{"compound": "K4CdP2", "space_group": "R-3m", "method": "PET-OMat-S (machine-learned potential)", "V/N [Å3/atom]": 36.8}
{"compound": "orthorhombic Hf2ZrGa3", "space_group": "Cmmm", "system": "under biaxial strain of +1.5% in the (001) plane", "method": "MACE-MPA-0 (machine-learned potential)", "V/N [Å3/atom]": 18.9}
{"compound": "orthorhombic Ta2W2Ru", "space_group": "Fmmm", "method": "MACE-MPA-0 (machine-learned potential)", "V/N [Å3/atom]": 16.4}
{"compound": "monoclinic Ag2Ga2GeO6", "space_group": "C2/m", "method": "r2SCAN", "V/N [Å3/atom]": 12.6}
{"compound": "stannite-type Cu2CdSnS4", "method": "HSE06", "V/N [Å3/atom]": 21.5}
{"compound": "cubic Nb3Ir", "space_group": "Pm-3n", "expt.": "volume 16.92 Å³/atom (diffraction)", "method": "PBEsol", "V/N [Å3/atom]": 16.7}
{"compound": "orthorhombic Al3GaN2As2", "space_group": "Cmm2", "method": "HSE06", "V/N [Å3/atom]": 15.8}
{"compound": "BaPdGe3", "space_group": "I4mm", "system": "at 1 GPa", "method": "MACE-MPA-0 (machine-learned potential)", "V/N [Å3/atom]": 22.2}
{"compound": "tetragonal Pt8B3C", "space_group": "P4/mmm", "method": "MACE-MPA-0 (machine-learned potential)", "V/N [Å3/atom]": 13.1}
{"compound": "rhombohedral CdBe3SeTe3", "space_group": "R3m", "system": "pressurized to 2 GPa", "method": "r2SCAN", "V/N [Å3/atom]": 23.3}
{"compound": "tetragonal TaNi2Si2", "space_group": "I4/mmm", "system": "pressurized to 10 GPa", "method": "r2SCAN-L", "V/N [Å3/atom]": 12.2}
{"compound": "tetragonal SrRh4P3", "space_group": "P4/mmm", "method": "PET-MAD-S 1.6 (machine-learned potential)", "V/N [Å3/atom]": 16.8}
{"compound": "orthorhombic MnReAl10", "space_group": "Imm2", "method": "PET-OMat-S (machine-learned potential)", "V/N [Å3/atom]": 14.9}
{"compound": "Y2ZrScSn4", "space_group": "Cm", "method": "HSE06", "V/N [Å3/atom]": 25.2}
{"compound": "cubic TiW", "space_group": "Fd-3m", "method": "HSE06", "V/N [Å3/atom]": 16.0}
{"compound": "trigonal Ti2CN4", "space_group": "P-3m1", "method": "MACE-MPA-0 (machine-learned potential)", "V/N [Å3/atom]": 10.7}
{"compound": "orthorhombic C4Ge3Si3", "space_group": "Imm2", "method": "r2SCAN", "V/N [Å3/atom]": 14.1}
{"compound": "monoclinic CaO2", "space_group": "C2/c", "system": "under biaxial strain of -1.5% in the (001) plane", "method": "LDA", "V/N [Å3/atom]": 11.5}
{"compound": "hexagonal Sc2SbBi", "space_group": "P63/mmc", "system": "pressurized to 1 GPa", "method": "r2SCAN+SOC", "V/N [Å3/atom]": 26.1}
{"compound": "orthorhombic Ca3GeO", "space_group": "Imma", "system": "under biaxial strain of +1.5% in the (001) plane", "expt.": "unstrained Ca3GeO (Pm-3m): volume 21.14 Å³/atom (diffraction)", "method": "MACE-MPA-0+D3(BJ) (machine-learned potential)", "V/N [Å3/atom]": 21.4}
{"compound": "monoclinic CaSb2", "space_group": "P21/m", "method": "HISS", "remark": "doubtful: it relaxed to a cell whose proportions differ from the given one's by over 8%", "V/N [Å3/atom]": 29.5}
{"compound": "rhombohedral TiSiC2", "space_group": "R3m", "system": "pressurized to 3 GPa", "method": "PBEsol", "V/N [Å3/atom]": 11.4}
{"compound": "cubic FrCsAgGaCl6", "space_group": "F-43m", "method": "PBEsol+SOC", "V/N [Å3/atom]": 26.3}
{"compound": "monoclinic CsKBe2Br6", "space_group": "Cm", "system": "under biaxial strain of +0.75% in the (100) plane", "method": "PBEsol+D3(BJ)", "V/N [Å3/atom]": 28.3}